Calculated properties

crystal; space group; observed; method; result
CaAu2ThO4; C2/m; -; HSE; "calculated least direct gap 3.93 eV; density 8.47 g/cm³; energy above competing phases 91 meV/atom"
KCoO2; P4/nmm; -; r2SCAN+U; calculated least direct gap 1.89 eV
Ge2H2O3; R-3; -; r2SCAN+D4; calculated least direct gap 5.80 eV
cesium tetrachloroaurate (CsAuCl4); C2/c; -; HSE; calculated least direct gap 3.08 eV
Co3F10; P-1; -; r2SCAN+U; calculated least direct gap 1.45 eV
Na2ZnCl4; I-42m; -; HSE; calculated least direct gap 6.01 eV
Ti3O4F4; C2; -; r2SCAN+rVV10; calculated least direct gap 2.80 eV
CsLi3Hg2S4; P3m1; -; HSE; calculated least direct gap 1.76 eV
Ba2SeF2; P-3m1; -; r2SCANh; "calculated least direct gap 4.05 eV; density 4.95 g/cm³"
ScHSe2; Cmc2_1; -; HSE; calculated least direct gap 2.18 eV
titanium dioxide (TiO2); C2; "TiO2 (anatase, I41/amd): smallest direct gap 3.5 eV; TiO2 (α): density 4.14 g/cm³"; r2SCANh; "calculated least direct gap 4.29 eV; density 3.45 g/cm³; energy above competing phases 75 meV/atom"
Ba2InHO3; Immm; -; HSE; calculated least direct gap 4.58 eV
PtSnF8; C2; -; HSE; calculated least direct gap 4.39 eV
SrSiN2; P2_1/c; band gap 4.2 eV (powder, diffuse reflectance); GGA-PBE; calculated least direct gap 3.22 eV
potassium bisulfate (KHSO4); P2_12_12_1; -; r2SCAN+rVV10; calculated least direct gap 6.30 eV
distrontium silicide (Sr2Si); P2_1/c; -; r²SCAN; calculated least direct gap 0.69 eV
YBi2O4I; P4/mmm; -; HSE; calculated least direct gap 2.67 eV
K3NaAlH6; P-3m1; -; HSE; calculated least direct gap 0.79 eV
AgZn2GaTe4; Pmn2_1; -; HSE; calculated least direct gap 1.73 eV
NaFeSn2O6; Pm; -; r2SCAN+U; calculated least direct gap 1.83 eV
RaAg2SnTe4; Ama2; -; HSE; calculated least direct gap 1.55 eV
KSrBiF6; Imm2; -; HSE; "calculated least direct gap 6.82 eV; density 5.01 g/cm³; energy above competing phases 4 meV/atom"
YScH2Br4; Pm; -; HSE; calculated least direct gap 3.96 eV
K2PdCl4; P4/mmm; optical gap 1.83 eV (single crystal, 8 K, optical absorption), density 2.67 g/cm³ (298 K); HSEsol; "calculated least direct gap 3.22 eV; density 2.70 g/cm³; energy above competing phases -62 meV/atom"